Simulation summary

Formula  Space group  Case  Method  Calculated energy band gap [eV]  observed
HfTaNbC₃  P3m1  (11-20) plane strained biaxially by -1.2%  EV93  0.00  -
Mg2SiO4  P-3m1  +3% biaxial strain in the (0001) plane, other dimensions held  DD-RSH-CAM  8.75  unstrained Mg2SiO4 (forsterite, Pnma): optical gap = 7.5 eV (single crystal, onset of absorption, possibly excitonic, band gap may be higher, optical transmission)
CuAu-type CuInSe₂  -  (001) plane strained biaxially by -3%  HSE06  0.76  unstrained CuInSe2 (chalcopyrite, I-42d): band gap = 1.02 eV (300 K)
Ga₄Te₃Se  P3m1  at a pressure of 1.5 GPa  HSE06+D3(BJ)  0.66  -
Zr₂Pt₂GaSb  I-42d  at a pressure of 1 GPa  SCAN0  2.27  -
NiAs-type BaO  -  under uniaxial strain of -2.4% in the [1-100] direction  HSE06  3.82  unstrained BaO (rocksalt, Fm-3m): band gap = 4.0 eV
NbS₂  R3m  at the lattice parameters of NbSe₂  optB88-vdW  0.00  unstrained NbS2 (2H, P63/mmc): band gap = 0 eV (a metal, no gap)
Ru3Rh2Al5  P2/m  on the lattice of Ru3Ni2Al5  HSE06  0.00  -
Cd₃Zn₂S₅  I-4m2  -  r2SCAN  1.82  -
Mg2PbSiSb4  I-4  +1.6% biaxial strain in the (001) plane, other dimensions held  HSE12  0.85  -
GaAl₂N₃  P6₃mc  at a pressure of 4 GPa  M06-SX  5.17  GaAl2N3 (alloy, P63mc): band gap = 4.87 eV (film, optical transmittance and reflectance)
BaLaCu2Ge2  P4mm  -  HSE12s  0.00  -
HfMoSi2C4  P3m1  -1% biaxial strain in the (0001) plane  HSE03  0.00  -
Sr₂Ag  I4/mcm  -  r2SCAN  0.00  -
InGa3Al2N6  Pmm2  -  DD-r2SCANH  3.22  -
CaPb₃Ga₄O₁₀  P1  -  HSE06  2.67  -